Simulation summary

Q: What does PET-OMat-S (machine-learned potential) give for EuMnSb2 (space group I4/mmm) (remark: not the ground state; without LO-TO splitting)?
A: The ω_max(Γ) is 181 1/cm.

Task: estimate the r2SCAN result for rhombohedral B₁₃C₂ ((101̄0)-plane biaxial strain: -1.5%).
Answer: density of states N(E) averaged over approximately E_F ± 0.4 eV 0.191 states/eV per atom, strain energy 5.969 meV/atom and mean in-plane stress (negative in compression) -8.487 GPa

Q: What does PET-MAD-S 1.6 (machine-learned potential) give for the La-In-Sn compound LaIn₂Sn (space group P4/mmm)?
A: The wavenumber of the lowest-lying optical phonon at the Brillouin zone centre (negative if imaginary) is 42.64 1/cm.

Q: What does r2SCAN give for lead fluoride (PbF₂) (space group Fm3̄m)?
A: The wavenumber of the lowest-lying optical phonon at the Brillouin zone centre (negative if imaginary) is 114.6 1/cm.

Q: What does GFN1-xTB (tight binding) give for GeSi₅ (space group P3m1)?
A: The cell volume per atom is 22.3 A^3/atom.

Task: estimate the r2SCAN result for hafnium tin oxide (HfSnO₄) (space group P2₁/c) (remark: doubtful: it includes the strain energy of another functional's geometry).
Answer: formation enthalpy -2.87 eV atom⁻¹

Task: estimate the PBEsol result for Ag₂ZnC₄N₄S₄ (space group C2/c) (+0.75% axial strain in the [100] direction).
Answer: cell parameter a 19.62 Å, unit-cell parameter b 7.742 Å, c-axis lattice parameter 7.961 Å, density ρ 2.832 g/cm3, mean nearest-neighbour (NN) spacing 1.527 Å and smallest first-neighbour distance of carbon 1.176 Å

Task: estimate the PBE result for lithium copper oxide (Li₃CuO₃) (space group P4₂/mnm) ((001)-plane biaxial strain: -1.5%).
Answer: strain energy 2.057 meV/atom and mean in-plane stress (negative in compression) -1.902 GPa

Task: estimate the LDA result for HfSnS2Se2 (space group P3m1) (-2.4% biaxial strain in the (0001) plane).
Answer: strain energy 13.75 meV/atom and mean in-plane stress (negative in compression) -4.075 GPa

Task: estimate the PBE result for In5AlP6 (space group P3m1).
Answer: wavenumber of the lowest-lying optical phonon at the Brillouin zone centre (negative if imaginary) 37.30 1/cm

Q: What does PBE give for the V-Mn-Tl compound VMn₂Tl (space group Fm3̄m) (remark: doubtful: it includes the strain energy of another functional's geometry)?
A: The formation enthalpy is 0.34 eV atom⁻¹.

Q: What does PBE+D4 give for a sheet of In2SeS (+1% biaxial strain in its plane) (remark: doubtful)?
A: The ionization potential (IP) is 6.04 eV.

Q: What does vdW-DF-cx give for silver ruthenium silicide (AgRu₃Si₂) (space group P6/mmm) (remark: doubtful)?
A: The density of states N(E) averaged over approximately E_F ± 0.2 eV is 1.208 states/eV per atom.

Q: What does PBE+U give for tausonite (SrTiO₃) (+1.2% axial strain in the [111] direction)?
A: The strain energy is 1.396 meV/atom and the uniaxial tensile stress (negative in compression) is 3.104 GPa.

Q: What does PBEsol give for hcp Pd?
A: The cell volume per atom is 14.7 A^3/atom.
Measurements on Pd (Fm-3m) find a volume of 14.75 Å³/atom (diffraction).

Task: estimate the SCAN result for strontium ruthenium tantalum oxide (Sr₂RuTaO₆) (space group P4/mmm) ((001) plane strained biaxially by +1.6%, remaining dimensions unchanged).
Answer: net spin moment 0.10 μB/atom

Q: What does PET-OMat-S (machine-learned potential) give for indium gallium phosphide (In₂GaP₃) (space group I4̄m2)?
A: The elastic constant C44 is 46.82 GPa, the Poisson's ratio (Voigt–Reuss–Hill average) is 0.262, the empirical Vickers hardness estimate is 5.367 GPa, the longitudinal wave velocity of the polycrystalline aggregate is 4.987 km/s, the transverse elastic wave velocity in the polycrystal is 2.832 km/s and the Debye temperature (elastic) is 322.7 K.

Task: estimate the HSE06@PBE result for cesium zirconium tin iodide (Cs₄ZrSnI₁₂) (space group R3̄m).
Answer: calculated minimum direct band gap 1.365 eV

Task: estimate the PET-MAD-S 1.6 (machine-learned potential) result for Ta2NbN3 (space group P-6).
Answer: bulk elastic modulus 271 GPa

Q: What does PET-OMAD-S (machine-learned potential) give for titanium chromium carbide (TiCrC₂) (space group R3̄m) ((112̄0)-plane biaxial strain: -0.75%)?
A: The strain energy is 1.697 meV/atom and the mean in-plane stress (negative in compression) is -4.106 GPa.

Q: What does LDA give for PdNiGeSi (space group Pmc2₁) (+2.4% axial strain in the [100] direction)?
A: The cell parameter a is 3.498 Å, the unit-cell parameter b is 5.840 Å, the c-axis lattice parameter is 5.341 Å, the density ρ is 8.091 g/cm3, the mean nearest-neighbour (NN) spacing is 2.336 Å and the smallest first-neighbour distance of silicon is 2.322 Å.

Task: estimate the GW (G0W0 from PBE) result for ordered AlP₀.₅As₀.₅ (space group R3m) (-0.5% axial strain in the [0001] direction).
Answer: calculated minimum direct band gap 2.957 eV

Task: estimate the LDA result for Zr2GeSiO8 (space group I-4) (-2% uniaxial strain along [100]).
Answer: m_h* (harmonic average over directions) 1.348 m0, strain energy 3.956 meV/atom and uniaxial tensile stress (negative in compression) -6.083 GPa

Task: estimate the GFN1-xTB (tight binding) result for CSi₂ (space group P3m1).
Answer: cell volume per atom 14.3 A^3/atom

Q: What does MACE-MPA-0 (machine-learned potential) give for lead selenide (PbSe) (space group P6₃/mmc)?
A: The formation enthalpy is -0.48 eV atom⁻¹.
Experiment gives PbSe (clausthalite, Fm-3m) a formation enthalpy of -24.6 kcal/mol.

Q: What does PET-OMat-S+D3(BJ) (machine-learned potential) give for GeSiO4 (space group P21) (+1.5% biaxial strain in the (001) plane, other dimensions held)?
A: The strain energy is 1.165 meV/atom and the mean in-plane stress (negative in compression) is 0.863 GPa.

Task: estimate the PET-OMAD-S (machine-learned potential) result for CdTe (space group P6222) (remark: without LO-TO splitting).
Answer: ω_max(Γ) 171 1/cm
Experimentally, CdTe (F-43m) has a highest zone-centre phonon of 141 cm⁻¹ (Raman scattering).

Task: estimate the PBEsol result for titanium tantalum oxide (TiTaO₄) (space group Cmc2₁) (under an applied pressure of 5 GPa).
Answer: net spin moment 0.17 μB/atom

Q: What does PET-OMAD-S (machine-learned potential) give for beta-Ag2Te (space group P21/c)?
A: The bulk elastic modulus is 66 GPa.
As measured, Ag2Te (P21/c) has a bulk modulus of 66.48 GPa (monoclinic beta-Ag2Te, powder, 300 K, high-pressure XRD).

Task: estimate the PBE result for TiMo3N4 (space group C2/m).
Answer: density of states N(E) averaged over approximately E_F ± 0.2 eV 0.391 states/eV per atom

Task: estimate the revTPSS result for tantalum vanadium nitride (TaVN₂) (space group P6̄m2).
Answer: formation enthalpy -1.17 eV atom⁻¹

Q: What does PBEsol give for KLaHfZrO₆ (space group F4̄3m) (remark: doubtful)?
A: The average electron effective mass is 2.35 m0.